## ZrSiO4 (I41/amd)
PBE results
lattice constant a: 6.679 Å
lattice constant c: 6.024 Å
experiment: a = 6.604 Å (zircon, tetragonal, single crystal, single-crystal XRD)

## CdP4 (cadmium tetraphosphide) (P21/c, No. 14)
r2SCANh results
calculated band gap: 1.1 eV
experiment: band gap = 0.91 eV

## cubic niobium nitride
rVV10 results
bulk modulus: 292 GPa
experiment: bulk modulus = 292 GPa (single crystal, from measured single-crystal elastic constants)

## chromium germanium carbide MAX phase
vdW-DF3-opt2 results
elastic constant C33: 346 GPa
elastic constant C44: 100 GPa
elastic constant C66: 78.8 GPa

## 1T-tin disulfide
PBEsol, Reuss's bound, as under hydrostatic pressure results
bulk modulus: 11 GPa
experiment: bulk modulus = 27.9 GPa

## RbBO2 (R-3c)
LDA results
volume: 15 Å³ per atom
experiment: volume = 16.12 Å³/atom (293 K, diffraction)

## GdSi (gadolinium monosilicide) (Pnma, No. 62)
PBEsol results
lattice constant a: 7.918 Å
lattice constant b: 3.828 Å
lattice constant c: 5.698 Å
experiment: a = 7.973, b = 3.858, c = 5.753 Å (diffraction, on the paper's own axes)

## L21 Co2FeGa
HSEsol results
formation energy: -0.3 eV per atom
experiment: formation enthalpy = -103 kJ/mol (give or take 0.027, at 298 K, by direct synthesis calorimetry)